LaZn3Si in P4mm / PBEsol / formation energy: -0.42 eV/atom
VMo in Fd-3m / OFR2 / density of states within about 0.2 eV of the Fermi level: 0.848 states/eV per atom / mean Fermi velocity: 5.264 10⁵ m/s
MnIrCoGe in F-43m, at a pressure of 3 GPa / r²SCAN / density of states within about 0.2 eV of the Fermi level: 0.247 states/eV per atom / mean Fermi velocity: 6.303 10⁵ m/s / spin polarisation near the Fermi level: 85.35 % / largest spin moment on one atom: 3.524 μB
SrCaAuSb in I-4m2 / HSE06 / density: 6.451 g/cm³ / mean distance to the nearest neighbour: 3.342 Å / mean distance from Sr to its 8 nearest neighbours: 3.342 Å / mean distance from Ca to its 8 nearest neighbours: 3.342 Å
GaVO4 in I-4 / PBEsol / bulk modulus: 9 GPa
MgAuF4 in P21/c / MS1 / formation energy: -2.05 eV/atom
Cs3RbTlBr5 in P1 / r²SCAN / formation energy: -1.89 eV/atom
RbAcTe2 in P63/mmc / DD-r2SCANH / calculated smallest direct gap: 3.624 eV
Ca3SbIBr2 in P4/mmm / B1WC / volume: 33.0 Å³/atom
VCuPd2 in I-4m2 / PBEsol / bulk modulus: 198 GPa
Pb3CGe2 in I-4m2 / HSE06 / formation energy: 0.83 eV/atom
BaInSiH in P3m1 / HSE06 / calculated band gap: 0.98 eV
PbSnTe2 in R3m, uniaxial strain ∥ [1-100]: +1.2% / CHGNet 0.3.0 (machine-learned potential) (remark: without LO-TO splitting) / highest zone-center phonon: 96 cm-1 [observed: unstrained Pb0.5Sn0.5Te (alloy, cubic rocksalt, Fm-3m): highest zone-centre phonon = 41.13 cm⁻¹ (300 K, inelastic neutron scattering)]
ordered Ba0.5Sr2.5OS2 in Cm / PBEsol / hole mass (harmonic mean over directions): 0.628 m_e / shear modulus (Hill average): 29.64 GPa / Young's modulus (Hill average): 75.59 GPa / highest zone-centre vibration of the computed cell: 328.3 cm⁻¹ / energy of mixing from Ba3OS2 and Sr3OS2 in the P-3m1 structure: 2.063 meV/atom / Poisson's ratio (Hill average): 0.275
Zr2O in P-3m1 / PBEsol / density of states within about 0.2 eV of the Fermi level: 0.329 states/eV per atom / mean Fermi velocity: 4.792 10⁵ m/s / shear modulus (Hill average): 88.42 GPa / Young's modulus (Hill average): 226.8 GPa / elastic constant C11: 306.3 GPa / elastic constant C12: 95.83 GPa
La2SSe2 in Immm / r²SCAN / calculated smallest direct gap: 1.980 eV
SrBi2ZrO6 in R-3 / LDA / lowest optical phonon at the zone centre (negative if imaginary): 107.8 cm⁻¹
YCrF6 in R-3 / r²SCAN (remark: doubtful: the cell's symmetry or starting geometry may have kept it from a lower structure) / lowest optical phonon at the zone centre (negative if imaginary): -29.55 cm⁻¹
SnPtO4 in Cmmm / WC (remark: doubtful: it includes the strain energy of another functional's geometry) / formation energy: -1.12 eV/atom
VMoP2 in P-3m1 / PBEsol / volume: 13.5 Å³/atom
ordered Pb2CdSe2.5Te0.5 in P-3m1, -0.75% isotropic strain within the (0001) plane / r²SCAN (remark: without LO-TO splitting) / highest zone-center phonon: 157 cm-1
InAl2NSb2 in Cm, constrained to the InGa2NSb2 lattice / HSE03 / density of states within about 0.2 eV of the Fermi level: 0.114 states/eV per atom
Al5As4Sb in I-4m2 / PET-OMat-S+D3(BJ) (machine-learned potential) / lowest optical phonon at the zone centre (negative if imaginary): 56.77 cm⁻¹ / mean lattice thermal conductivity at 300 K: 32.23 W/(m K) / lattice thermal conductivity across the c axis at 300 K: 38.44 W/(m K) / mean lattice thermal conductivity at 300 K with a single isotope of each element: 32.44 W/(m K)
K2AgNbO4 in I-4 / HSE06 / calculated band gap: 3.87 eV